First-principles data

MACE-MPA-0+D3(BJ) (machine-learned potential) gives orthorhombic ordered Ge$_{0.5}$Si$_{0.5}$O$_2$ (space group Pmmm, #47) a formation energy of -2.4 eV/atom.
r²SCAN predicts that monoclinic Al$_6$N$_3$As$_2$P (space group Cm, #8) has a formation energy of -0.9 eV/atom.
MS2 gives orthorhombic Li$_7$Cu (space group Pmmm, #47) (remark: doubtful: it includes the strain energy of another functional's geometry) a formation energy of 0.0 eV/atom.
r2SCAN+rVV10 predicts that trigonal TiMoReS$_6$ (space group P3m1, #156) has a formation energy of -1.0 eV/atom.
PET-OMat-S (machine-learned potential) predicts that monoclinic SrZn$_5$Se$_6$ (space group C2/m, #12) has a formation energy of -0.7 eV/atom.
HSE06 gives monoclinic TaMo$_2$S$_4$ (space group C2/m, #12) (remark: doubtful: it includes the strain energy of another functional's geometry) a formation energy of -0.8 eV/atom.
WC gives MgInSnAs (space group P4mm) (remark: doubtful: it includes the strain energy of another functional's geometry) a formation energy of -0.1 eV/atom.
HSE06 gives trigonal BeCd$_5$S$_2$Te$_4$ (space group P3m1, #156) a formation energy of -0.6 eV/atom.
HSE06+D3(BJ) predicts that monoclinic TaNb$_5$C$_3$S$_6$ (space group Cm, #8) has a formation energy of -1.1 eV/atom.
r²SCAN gives Y2AuCu (space group Fm-3m) a formation energy of -0.6 eV/atom.
PET-OMat-S (machine-learned potential) predicts that Sn4PbAs2 (space group P1) has a formation energy of 0.0 eV/atom.
PET-OMat-S (machine-learned potential) predicts that tetragonal Ni$_2$CuAl (space group P4/mmm, #123) has a formation energy of -0.4 eV/atom. Experimentally, Ni2CuAl (alloy, Pm-3m) has a formation enthalpy of -155.6 kJ/mol, or -0.4032 eV/atom (high-temperature direct reaction calorimetry).
PBEsol gives monoclinic ordered Hf$_2$In$_{0.5}$Ga$_{0.5}$ (space group C2/m, #12) a formation energy of -0.3 eV/atom.
r2SCAN+rVV10 predicts that orthorhombic CdHg$_4$S$_2$Se$_3$ (space group Imm2, #44) has a formation energy of -0.3 eV/atom.
r²SCAN gives cubic CaSnF$_6$ (space group Fm$\bar{3}$m, #225) a formation energy of -3.3 eV/atom.
r²SCAN gives cubic Ba$_2$TiSnO$_6$ (space group Fm$\bar{3}$m, #225) a formation energy of -2.9 eV/atom.